Calculated properties

formula & space group & theory & result & measured \\
\hline
Fe3Al5O12 & C2/m & r²SCAN+U & maximum spin moment within an atomic sphere 3.77 Bohr magnetons & - \\
Sr$_2$Co$_2$O$_5$ (strontium cobalt oxide) & C2 & r²SCAN+U & maximum spin moment within an atomic sphere 2.69 Bohr magnetons; mean spin splitting ⟨ΔE$_s$⟩ of the filled bands (topmost 1 eV) 0.070 eV; avg. spin splitting (CBM to CBM + 1 eV) 0.084 eV; energy of the most stable non-altermagnetic spin configuration with respect to the most stable altermagnetic one 7.1 meV per magnetic atom & SrCoO2.5 (Ima2): ordered moment = 3.12 μB (for Co, give or take 0.13, the larger of two, on the octahedral site, at 10 K, by neutron diffraction, on a powder) \\
PuH$_2$Br & R-3m & r²SCAN+rVV10 & maximum spin moment within an atomic sphere 4.24 Bohr magnetons & - \\
Ca$_2$MnAsO$_6$ & P2$_1$/m & r²SCAN+U & maximum spin moment within an atomic sphere 3.25 Bohr magnetons; energy of the most stable non-altermagnetic spin configuration with respect to the most stable altermagnetic one -5.0 meV per magnetic atom & - \\
Zr5Mn4Al & Pmmm & r2SCAN & maximum spin moment within an atomic sphere 3.71 Bohr magnetons & - \\
gillespite-type BaCrSi$_4$O$_{10}$ & - & r²SCAN+U & maximum spin moment within an atomic sphere 3.01 Bohr magnetons; energy of the most stable non-altermagnetic spin configuration with respect to the most stable altermagnetic one -0.1 meV per magnetic atom & - \\
TlAgCu$_2$F$_8$ (thallium silver copper fluoride) & I422 & r²SCAN+U & maximum spin moment within an atomic sphere 0.78 Bohr magnetons; energy of the most stable non-altermagnetic spin configuration with respect to the most stable altermagnetic one -1.1 meV per magnetic atom & - \\
Zr2FeGa3 & Cm & r2SCAN & maximum spin moment within an atomic sphere 2.53 Bohr magnetons & - \\
C$_6$H$_4$CuN$_6$O$_2$ & P2$_1$/m & r²SCAN+rVV10 & maximum spin moment within an atomic sphere 0.66 Bohr magnetons & - \\
Pd$_2$VSe$_3$ (palladium vanadium selenide) & P2$_1$/m & r²SCAN+rVV10 & maximum spin moment within an atomic sphere 0.52 Bohr magnetons & - \\
CaTiSb & P4/nmm & r2SCAN & maximum spin moment within an atomic sphere 1.11 Bohr magnetons & - \\
LaCrTeO$_6$ & P-31c & r²SCAN+U & maximum spin moment within an atomic sphere 2.43 Bohr magnetons & - \\